PbSeTeZn [P3m1], nanosheet, 2-layer by r2SCAN+D3(BJ) → energy of cleavage 0.27 J m-2
In2Se(0001) [P63/mmc], 11.3 Å thick film by DFT (r2SCAN) → E_vac − EF 3.59 eV
monoclinic As2Se3 [P21/c], Te substituting for Se (site 1 of 3), 1 in 24 by r2SCAN+D3(BJ) → a 4.356 Å, b-axis lattice constant 10.05 Å, lattice parameter c 12.81 Å, average bond length at the dopant site (2 nearest neighbors) 2.606 Å, change in average atomic volume 1.146 %
Ba3O5Pb [P-43m] by B3LYP → calculated band gap 2.21 eV
soluble anhydrite (CaO4S) [P6422] by hybrid DFT (HSE06) → a 7.000 Å, lattice parameter c 6.313 Å [experiment: a = 6.969, c = 6.303 Å (diffraction)]
4H-SiC [P63mc], Au substituting for Si (site 2 of 2), 1 in 16 by hybrid DFT (HSE06) (remark: doubtful: it includes the strain energy of another functional's geometry) → ΔE_sub 6.93 eV
ordered Hf0.8Zr0.2Co(101) [P4/mmm], 9.2 Å thick film by DFT (r2SCAN) → surface energy 2.58 J m-2
S3Ti [P21/m], W_Ti, 1 of 8 replaced by B3PW91 → calculated E_gap (HOMO-LUMO) 0.954 eV
NbS7TeW3 [P3m1], P_S (site 4 of 7), 1 of 21 replaced by rVV10 → ΔE_sub 1.56 eV
AgInMg2Se4 [I-42m] by N12 → average volume per atom 26.6 Å3/atom
Br2O4Sn3Te [Amm2] by DFT (r2SCAN) → E_form -1.15 eV per atom
AgHfZr(110) [P4/mmm], 6.8 Å thick film by hybrid DFT (HSE06) → calculated band gap 0.00 eV
FeLiO6Sn2(001) [C2/c], 5.5 Å thick film by hybrid DFT (HSE06) (remark: not the ground state) → calculated band gap 3.17 eV
Sc2Se3 [R-3m], nanosheet, 3-layer by vdW-DF → E_vac − E_VBM 6.35 eV
GeHfPt(001) [Pnma], 11.5 Å thick film by DFT-PBEsol → E_vac − EF 4.24 eV
OSU [P4/nmm], P_S, 1 of 8 replaced by DFT-PBEsol → ΔE_sub 1.52 eV
stannite Cu2HgSiTe4 [I-42m], Cd_Cu, 1 of 8 replaced by optB88-vdW → calculated E_gap (HOMO-LUMO) 0.000 eV
F6HgNaRb2 [Fm-3m], Cd_Hg, 1 of 4 replaced by r2SCAN+SOC (remark: doubtful: the cells may differ in a second way, such as a distortion that only some of them made, so their differences needn't come from the stated change) → DOS within ~0.4 eV of EF 0.493 states/eV per atom
Cl7Mo2O2Tl [P-1], Tl_Mo^0 (5-fold site), supercell size: 24 atoms, reference: pure elements by hybrid DFT (HSE06) (remark: doubtful: it includes the strain energy of another functional's geometry) → energy of formation 6.23 eV
Ni5PPt6(010) [Immm], 10.4 Å thick film by r2SCAN+rVV10 → DOS within ~0.2 eV of EF 0.835 states/eV per atom, spin polarisation in the vicinity of the Fermi level -49.60 %, highest spin moment of any atom 1.161 μ_B
Bi3S6Sc(001) [P21/m], 11.0 Å thick film by HSEsol+SOC (remark: doubtful: it includes the strain energy of another functional's geometry) → surface energy 0.22 J m-2
O5TaV [Pnma], Re_Ta, 1 of 4 replaced by DFT-PBEsol (remark: doubtful: the moment doesn't fit the electron count, so bands are partly filled on this k-mesh) → total spin magnetic moment of the cell 1.335 μ_B, highest spin moment of any atom 0.436 μ_B
HgMgSnTe4Zn [C2] by SG4 (remark: doubtful: it includes the strain energy of another functional's geometry) → formation energy referenced to the I-42m phases of MgZnHg2Te4 and MgZnSn2Te4 11.54 meV atom⁻¹
AgMg5Sn4(110) [P4/mmm], 7.0 Å thick film by PET-OMAD-S (machine-learned potential) → surface energy 0.61 J m-2